Calculated properties

With SevenNet-l3i5 (machine-learned potential), we obtain for α-tin [Fd-3m] a volume of 36.8 Å³/atom. Experimentally, it has a volume of 34.19 Å³/atom (diffraction). Calculations on vacancy-ordered double perovskite rubidium hexachloroplatinate(IV) with WC yield a volume of 26.6 Å³/atom. Experiment gives it a volume of 26.82 Å³/atom (diffraction). Calculations on GaAl2N3 [P-3m1] with DFT (PBEsol) yield a volume of 8.7 Å³/atom. With PBE+D3, we obtain for CuAu-ordered Ga2PAs [P-4m2] (+0.75% biaxial strain in the (001) plane) a volume of 22.3 Å³/atom. Calculations on 2H-zinc(II) sulfide with DFT (PBEsol) yield a volume of 19.2 Å³/atom. In the lab, it shows a volume of 19.81 Å³/atom (diffraction). With DFT (LDA), we obtain for NiAs-type nickel(II) telluride a volume of 17.3 Å³/atom. Experiment gives NiTe (P63/mmc) a volume of 18.15 Å³/atom (diffraction). With DFT (r2SCAN), we obtain for silver aluminum disulfide [P3m1] (uniaxial [0001] strain of +0.75%) a volume of 18.4 Å³/atom. Experiment gives unstrained AgAlS2 (P3m1) a volume of 18.14 Å³/atom (diffraction). Calculations on β-cristobalite silicon dioxide [I-42d] with DFT (PBEsol) yield a volume of 15.3 Å³/atom. Experiment gives SiO2 (P3221) a volume of 12.57 Å³/atom (diffraction). Calculations on zinc-blende aluminum antimonide (uniaxial [001] strain of -1.5%) with PET-OMat-S (machine-learned potential) yield a volume of 30.1 Å³/atom. In experiments on unstrained AlSb (F-43m), the volume is 28.86 Å³/atom (diffraction). Calculations on RuCoSi [F-43m] with DFT (LDA) yield a volume of 13.1 Å³/atom. With PET-OMAD-S (machine-learned potential), we obtain for L10 CuNi a volume of 10.8 Å³/atom. Calculations on GaIn2 [Fm-3m] with PET-OMat-S (machine-learned potential) yield a volume of 27.1 Å³/atom.